Ga2B4N3P3 in P3m1
functional: DFT-PBEsol
remark: without LO-TO splitting
top zone-centre optical mode: 1194 cm⁻¹

TiCo$_{2}$Al$_{5}$ in I4/mmm, tetragonal
functional: vdW-DF-C09
formation energy: -0.49 eV atom⁻¹

Zr$_{3}$Co$_{3}$Zn$_{2}$Hg in Amm2, orthorhombic, -4.5% isotropic strain within the (001) plane
functional: HISS
calculated VBM–CBM gap: 0.00 eV

B2 RhAl in Pm-3m, +2% biaxial strain in the (110) plane, other dimensions held
functional: hybrid DFT (HSE06)
calculated VBM–CBM gap: 0.00 eV

Mo$_{4}$AuGeC$_{2}$ in P$\bar{6}$m2, hexagonal
functional: SevenNet-0 (machine-learned potential)
remark: without LO-TO splitting
top zone-centre optical mode: 546 cm⁻¹

TiZnGa$_{2}$ in P4/mmm, tetragonal
functional: SevenNet-l3i5 (machine-learned potential)
elastic constant C$_{44}$: 30.27 GPa
polycrystalline Poisson's ratio ν (Hill average): 0.360
longitudinal sound velocity v$_{l}$ (polycrystalline): 4.577 km/s
polycrystalline shear wave velocity: 2.138 km/s
Debye characteristic temperature from elastic data: 288.3 K

Ti$_{6}$PtIn in Pm$\bar{3}$, cubic
functional: hybrid DFT (HSE06)
wavenumber of the lowest-lying optical phonon at the Brillouin zone centre (negative if imaginary): 110.7 cm⁻¹

C$_{20}$H$_{14}$N$_{2}$ in P$\bar{1}$, triclinic, at a pressure of 3 GPa
functional: r²SCAN+D3(BJ)-ATM
volume per atom: 7.8 Å³/atom
experiment: C20H14N2 (P-1) at ambient pressure: volume 9.28 Å³/atom (296 K, diffraction)